Calculated properties

## η-Ti3N2, external pressure of 20 GPa
HSE06 results
calculated band gap Eg: 0.0 eV

## Nb2WCN2 in Amm2, #38, applied [010]–[001] shear of +1.5%
PBEsol results
electronic density of states near the Fermi level (within about 0.2 eV): 0.183 states/eV per atom
strain energy per atom: 1.445 meV/atom
shear stress: 2.960 GPa

## Si3C2Ge in I-4m2, #119
rVV10 results
electronic density of states near the Fermi level (within about 0.2 eV): 0.195 states/eV per atom

## Au2Pt in Immm, #71
MACE-MPA-0 (machine-learned potential) results
remark: without LO-TO splitting
ω_max(Γ): 126 1/cm

## wolframite-type nickel(II) molybdate, +1.2% uniaxial deformation along [100]
HSE06 results
remark: not the ground state; without LO-TO splitting
ω_max(Γ): 894 1/cm
experimental value: unstrained NiMoO4 (P2/c): highest zone-centre phonon = 852 cm⁻¹ (polycrystal, 295 K, Raman spectroscopy)

## CdZn3Se3Te in R3m, #160
HSE06 results
calculated band gap Eg: 1.4 eV

## diyttrium triselenide (Y2Se3) in C2/m, #12, -1.5% (001) biaxial strain
SCAN0 results
calculated band gap Eg: 3.0 eV

## caesium peroxide (CsO) in Cmce, #64, +0.75% uniaxial deformation along [010]
HSE06 results
calculated smallest direct gap: 3.271 eV

## Sr2Au4ZnGaIn2 in C222
MACE-MPA-0 (machine-learned potential) results
wavenumber of the lowest-lying optical phonon at the Brillouin zone centre (negative if imaginary): 29.57 1/cm

## WSi3C4 in Amm2, #38, -3% (001) biaxial strain
PBEsol results
wavenumber of the lowest-lying optical phonon at the Brillouin zone centre (negative if imaginary): 125.0 1/cm

## cadmium monosulfide (CdS) in R3m, #160, biaxially strained by +2.25% in the (0001) plane, cell otherwise fixed
DD-RSH-CAM results
calculated band gap Eg: 2.5 eV
experimental value: unstrained CdS (P63mc): band gap = 2.42 eV

## Ni2Ga2Al in P-3m1, #164, biaxially strained by +1% in the (0001) plane, cell otherwise fixed
r2SCAN results
electronic density of states near the Fermi level (within about 0.2 eV): 0.251 states/eV per atom
strain energy per atom: 2.901 meV/atom
mean in-plane stress (negative in compression): 3.299 GPa

## LiLa2AgO2Se2 in P-4m2, #115
r²SCAN+D3(BJ)-ATM results
remark: without LO-TO splitting
ω_max(Γ): 455 1/cm

## Sr2PtH4 in I4/mmm, +2% biaxial strain in the (001) plane
r²SCAN+D3(BJ) results
strain energy per atom: 3.476 meV/atom
mean in-plane stress (negative in compression): 1.886 GPa

## PdAu2In in Fm-3m, #225
PBEsol results
heat of formation: -0.2 eV per atom

## Ti6InSi in P-6m2, #187
MACE-MPA-0 (machine-learned potential) results
volume: 17 Å³/atom

## gallium orthovanadate (GaVO4) in P2/c, #13
PBEsol+U results
me*: 1.64 m_e

## molybdenum monophosphide (MoP) in Cmcm, #63, in the CrP lattice
r2SCAN results
electronic density of states near the Fermi level (within about 0.2 eV): 0.433 states/eV per atom
mean magnitude of the group velocity on the Fermi surface: 6.287 10⁵ m/s

## ZrMo4VN6 in R3
vdW-DF2 results
electronic density of states near the Fermi level (within about 0.4 eV): 0.713 states/eV per atom

## caesium bismuth bromide (Cs3Bi2Br9) in P-3m1, #164, -3% (0001) biaxial strain
HSE06 results
lattice parameter a: 7.905 Å
c-axis lattice parameter: 10.26 Å
D_calc: 4.595 g/cm^3
avg. NN distance rNN: 3.045 Å
minimum distance from Br to its nearest neighbors: 2.728 Å
d_max from Br to its first coordination shell: 2.983 Å
experimental value: unstrained Cs3Bi2Br9 (P-3m1): density = 4.65 g/cm³; unstrained Cs3Bi2Br9 (layered vacancy-ordered perovskite, P-3m1): a = 7.967, c = 9.842 Å (300 K, powder XRD)

## SrZrSi2O7 in C2, #5, +2% (001) biaxial strain
r²SCAN+D3(BJ) results
remark: without LO-TO splitting
ω_max(Γ): 975 1/cm

## Zn4S3Se in P-4m2, #115, external pressure of 16 GPa
PBEsol results
remark: without LO-TO splitting
ω_max(Γ): 396 1/cm

## Au2In2BiSb in P-4m2, #115
PET-OMat-S (machine-learned potential) results
B0: 61 GPa

## GeS in P3m1
LDA (VWN) results
calculated smallest direct gap: 1.267 eV
experimental value: GeS (Pnma): smallest direct gap = 1.6 eV (single crystal, room-temperature absorption)